Computed values

BEEF-vdW predicts that Ga$_{2}$NP (P3m1, no. 156) has a lowest optical phonon at the zone centre (negative if imaginary) of 57.55 cm⁻¹.
DFT-r2SCAN gives BaAl2Te4 (Cccm) an energy of formation of -1.09 eV per atom.
DFT-HSE06 gives Au$_{5}$Sn (P$\bar{1}$, no. 2) a volume of 18.5 Å³ per atom. In experiments on Au5Sn (R32), the volume is 17.88 Å³/atom (diffraction).
vdW-DF-cx predicts that LiGaSi$_{2}$O$_{6}$ (C222, no. 21) (remark: doubtful: it includes the strain energy of another functional's geometry) has an energy of formation of -2.51 eV per atom.